Computed values

With PBEsol+D3(BJ), we obtain for zinc-blende GaSb [F-43m] a bulk elastic modulus of 56 GPa. In experiments on it, the bulk modulus is 57 GPa. With r2SCAN+rVV10, we obtain for ZrHf3O8 [Cmmm] a bulk elastic modulus of 228 GPa. Calculations on cubic Pb [Fm-3m] with EAM (force field) yield a bulk elastic modulus of 45 GPa. As measured, it has a bulk modulus of 46 GPa (fcc). With SevenNet-l3i5 (machine-learned potential), we obtain for monoclinic K2SbNbO6 [Pm] a bulk elastic modulus of 131 GPa. Calculations on cubic Cd4N [Pm-3m] with r2SCAN+rVV10 yield a bulk elastic modulus of 77 GPa. With PET-OMat-S (machine-learned potential), we obtain for cubic PdSi [P2_13] a bulk elastic modulus of 138 GPa. Calculations on trigonal GaAl2Sb2As [P3m1] with PET-OMat-S (machine-learned potential) yield a bulk elastic modulus of 52 GPa. With MACE-MPA-0 (machine-learned potential), we obtain for trigonal PdFe2Co [P3m1] a bulk elastic modulus of 161 GPa. Calculations on alpha-CsSnBr3 with DFT (r2SCAN) yield a bulk elastic modulus of 22 GPa. Calculations on Al2AsSb [C222] with PET-OMat-S (machine-learned potential) yield a bulk elastic modulus of 57 GPa. Calculations on zinc-blende InP [F-43m] with PBE+D3(BJ) yield a bulk elastic modulus of 66 GPa. Measurements on it find a bulk modulus of 72.9 GPa. Calculations on cubic PtAg3 [Pm-3m] with DFT-PBEsol yield a bulk elastic modulus of 153 GPa. Calculations on tetragonal CdZnTe2 [I-42d] with MACE-MPA-0 (machine-learned potential) yield a bulk elastic modulus of 40 GPa. Calculations on beta-LiPb with r2SCAN+D3(BJ) yield a bulk elastic modulus of 39 GPa. With DFT-PBE, we obtain for trigonal HgZnS2 [P3m1] a bulk elastic modulus of 57 GPa. With rigid-ion Morse (force field), we obtain for orthorhombic Zr3GeO8 [Cmmm] a bulk elastic modulus of 265 GPa. With DFT-PBE, we obtain for IrAl3 [Pmm2] a bulk elastic modulus of 146 GPa. With PET-OMat-S+D3(BJ) (machine-learned potential), we obtain for trigonal TiSn2SSe5 [P3m1] a bulk elastic modulus of 35 GPa. Calculations on orthorhombic SnSi7 [Pmm2] (constrained to the GeSi7 lattice) with DFT (r2SCAN) yield a bulk elastic modulus of 112 GPa. With PET-OMat-S (machine-learned potential), we obtain for tetragonal Ge5SiN8 [I-4] a bulk elastic modulus of 193 GPa. Calculations on rhombohedral AlGa3SbP3 [R3m] with DFT-PBEsol yield a bulk elastic modulus of 74 GPa. With PBE+D4, we obtain for beta-InSe [P6_3/mmc] (at p = 2 GPa) a bulk elastic modulus of 41 GPa. Experiment gives InSe (3-layer polytype, R3m) a bulk modulus of 24 GPa (single crystal, single-crystal X-ray diffraction under pressure). Calculations on trigonal C7Si [P3m1] with DFT (r2SCAN) yield a bulk elastic modulus of 348 GPa. Calculations on tetragonal HgMg2SeTe2 [I-4m2] with DFT-PBE yield a bulk elastic modulus of 37 GPa.